Q: What does HSE06+D3(BJ) give for 1T-HfSe2 (P-3m1, No. 164)?
A: The theoretical band gap is 1.16 eV.
Experimentally, HfSe2 (P-3m1) has a band gap of 1.22 eV (CdI2-type layered hexagonal, single crystal, 300 K, optical absorption).

Task: estimate the LDA result for RePtMo2S8 (P-6m2).
Answer: theoretical band gap 0.00 eV